Calculated properties

Task: estimate the r²SCAN result for the lutetium molybdenum oxide LuMoO4 in C2/c.
Answer: max. atomic moment 0.46 μ_B, spontaneous magnetization 0.00 T and ferromagnetic stabilization energy relative to the lowest competing magnetic order -3 meV per magnetic atom

Task: estimate the HSE06 with spin-orbit coupling where it matters, at 300 K result for Ba8Zr3Sb4O24 in P-3m1 (carriers: electrons).
Answer: electron density-of-states effective mass (HSE06) 2.11 m0

Task: estimate the r²SCAN result for the zirconium cobalt nitride Zr4Co2N in Fd-3m.
Answer: max. atomic moment 1.32 μ_B, spontaneous magnetization 0.00 T, absolute spin polarisation at the Fermi level 0.00 % and ferromagnetic stabilization energy relative to the lowest competing magnetic order -48 meV per magnetic atom

Task: estimate the r²SCAN+rVV10 result for the titanium ruthenium oxide Ti3RuO8 in Immm.
Answer: max. atomic moment 1.08 μ_B, spontaneous magnetization 0.00 T and ferromagnetic stabilization energy relative to the lowest competing magnetic order -28 meV per magnetic atom

Task: estimate the HSE06 result for Bi3AsTe6 in Pm.
Answer: theoretical smallest direct band-gap energy Eg,dir 0.95 eV and theoretical SOC-corrected band gap 0.17 eV

Q: What does r²SCAN give for the sodium neodymium palladium oxide NaNdPdO3 in C2/m?
A: The average volume per atom is 13.8 Å³ per atom.

Task: estimate the r²SCAN result for the hafnium tin nitride Hf5Sn2N3 in R-3m.
Answer: bulk elastic modulus 179 GPa

Task: estimate the r²SCAN result for a (311)-oriented surface of V-W-Re compound V2WRe in Fm-3m.
Answer: WF 4.02 eV

Q: What does r²SCAN give for monoclinic zinc metasilicate pyroxene?
A: The theoretical energy band gap is 4.20 eV.

Q: What does rev-vdW-DF2 give for the indium gallium telluride InGaTe in P21/m?
A: The mass density is 6.03 g/cm³, the E_compound − E_competing phases is 41 meV per atom and the DOS at the Fermi level is 0.21 per eV per atom.

Q: What does r²SCAN give for Cd3(AsO4)(BO3) in Pna21?
A: The E_f is -1.66 eV per atom.

Q: What does r²SCAN give for the Ti-Zn-Al compound Ti2Zn3Al3 in Pmmm?
A: The mass density is 5.20 g/cm³, the E_compound − E_competing phases is -7 meV per atom, the crystal binding energy relative to isolated atoms is 3.46 eV per atom and the DOS at the Fermi level is 0.35 per eV per atom.

Q: What does the study of adsorption in HSE06 (starting from r²SCAN's structures) give for Ga2SiS(102) in I-42d (slab: large)?
A: The hydrogen adsorption energy calculated with the HSE06 hybrid functional is -0.20 eV.

Q: What does r²SCAN give for the Ti-Zn-Ga compound Ti6ZnGa in P-6m2?
A: The max. atomic moment is 0.72 μ_B, the spontaneous magnetization is 0.01 T and the absolute spin polarisation at the Fermi level is 9 %.

Task: estimate the r²SCAN+rVV10 result for Zn2SiS4 in I-42m.
Answer: theoretical smallest direct band-gap energy Eg,dir 3.77 eV

Q: What does band alignment in G0W0 (on r²SCAN's bands) give for tin(IV) sulfide(100) in I-42d?
A: The ionization energy (G0W0) is 7.87 eV and the one-shot GW electron affinity at the most stable facet is 4.70 eV.
Measurements on SnS2 (P-3m1) find an ionisation energy of 6.44 eV (single crystal, 300 K, slight surface contamination, possible band bending, XPS) and an electron affinity of 4.16 eV (single crystal, 300 K, slight surface contamination, possible band bending, XPS and IPES).

Task: estimate the r²SCAN+U result for Ca12Fe8Zr7TiSi4O48 in P-1.
Answer: E_f -3.11 eV per atom

Q: What does r²SCAN give for the (210) surface of SrMg9Zn2 in I41/amd?
A: The r2SCAN molecular adsorption energy of H2 is -0.09 eV.

Task: estimate the r²SCAN result for Mn2Au5 in C2/m.
Answer: magnetization M 0.00 Bohr magnetons per atom

Task: estimate the r²SCAN+rVV10 result for Nb3Ga2 in P4/mbm.
Answer: modulus of elasticity in shear 110 GPa and tensile modulus 275 GPa

Task: estimate the r²SCAN+rVV10 result for the barium gold sulfide BaAu2S2 in I41/amd.
Answer: magnetization M 0.00 Bohr magnetons per atom

Q: What does r²SCAN give for the manganese zinc gallium nitride Mn6ZnGaN2 in P4/mmm?
A: The mass density is 6.54 g/cm³, the E_compound − E_competing phases is -12 meV per atom, the crystal binding energy relative to isolated atoms is 3.72 eV per atom and the DOS at the Fermi level is 0.46 per eV per atom.

Q: What does r²SCAN give for the rubidium ruthenium oxide Rb4RuO4 in C2/m?
A: The bulk elastic modulus is 31 GPa.

Task: estimate the r²SCAN result for SrSnO3 in P63/mmc.
Answer: average volume per atom 15.4 Å³ per atom
In experiments on SrSnO3 (Pnma), the volume is 13.13 Å³/atom (diffraction).